Simulation summary

crystal  space group  case  functional  remark  energy of formation [eV per atom]  experiment
Sb2Ga2STe4Se  Cm  -  r²SCAN+D3(BJ)  -  -0.24  -
Pt3Co15Mo3Nb2Ta  P1  -  PET-OMat-S (machine-learned potential)  -  -0.19  -
Ga2Rh3V  P4/mmm  -  r²SCAN+SOC  doubtful: it includes the strain energy of another functional's geometry  -0.62  -
Rh2Cs2SeS3  Cm  -  HSE06 hybrid DFT  -  -0.87  -
WMoAg4O8  F-43m  -  GGA-PBEsol  -  -1.18  -
AlGa2NAs2  Cm  -  r2SCAN meta-GGA  -  -0.46  -
Y3PSe2  P-3m1  -  GGA-PBEsol  -  -1.87  -
SnGa2NiAg2La3  Amm2  -  HSE06 hybrid DFT  -  -0.55  -
Au2Pd7  C2/m  -  PET-OMAD-S (machine-learned potential)  -  -0.04  -
AgScSrSSe2  Cmcm  -  r²SCAN+D3(BJ)-ATM  -  -1.70  -
CuAgIn4Sb2Se4  C222  -  BEEF-vdW  doubtful: it includes the strain energy of another functional's geometry  -0.27  -
CoFeBa6C8  P-1  -  WC  doubtful: it includes the strain energy of another functional's geometry  0.03  -
In2S3  I41/amd  -  AM05  doubtful: it includes the strain energy of another functional's geometry  -0.52  formation enthalpy = -82.8 kcal/mol (Knudsen mass spectrometry)
η-Sn4Au  Ccce  -  optB88-vdW  doubtful: it includes the strain energy of another functional's geometry  0.04  Sn4Au (Aea2): formation enthalpy = -39.5 kJ/mol (by solution calorimetry)
Ga2Al2NP3  Cm  -  DFT-LDA  doubtful: it includes the strain energy of another functional's geometry  -0.60  -
InCu8  I4/mmm  -  HSE06 hybrid DFT  -  -0.01  -
Al2MgO4  Cmcm  -  PBEsol+D3(BJ)  doubtful: it includes the strain energy of another functional's geometry  -3.01  Al2MgO4 (spinel, Fd-3m): formation enthalpy = -3.4044 eV/atom (298 K)
GaIrCa2O6  C2/m  -  MACE-MPA-0 (machine-learned potential)  -  -2.07  -
AuPtNb  Cmcm  -  GGA-PBEsol  -  -0.47  -
Sn2Ge5Se5Te2  Imm2  -  r2SCAN meta-GGA  -  -0.16  -
CoZr3Si2  Pnma  -  GGA-PBEsol  -  -0.83  -
SnHf4S10  C2/m  nanosheet, 1-layer  PET-OMAD-S+D3(BJ) (machine-learned potential)  -  -1.33  -
SnMgAt4  C2/m  -  DFT-LDA  -  -0.77  -
Cs2TeCl4I2  I4/mmm  -  HSE06 hybrid DFT  -  -1.23  -
CdCs2GeS3O  P1  -  DFT-LDA  doubtful: it includes the strain energy of another functional's geometry  -1.15  -
Sr3LaPd4As4  C2/m  -  HSE06 hybrid DFT  -  -1.21  -
Sn2PtS4Se2  Cm  sheet, 1 layer  PET-OMAD-S+D3(BJ) (machine-learned potential)  -  -0.36  -
CuScMg2  I4/mmm  -  HSE06 hybrid DFT  doubtful: it includes the strain energy of another functional's geometry  -0.13  -
Al3RhNb2  P63/mmc  -  PET-OMat-S (machine-learned potential)  -  -0.60  -
ZnAgPt2Sc4  R-3m  -  optPBE-vdW  doubtful: it includes the strain energy of another functional's geometry  -0.83  -
CdSn5S6  C2/m  -  SCAN  doubtful: it includes the strain energy of another functional's geometry  -0.42  -
MgTiN2  R-3m  -  r2SCAN meta-GGA  -  -1.57  -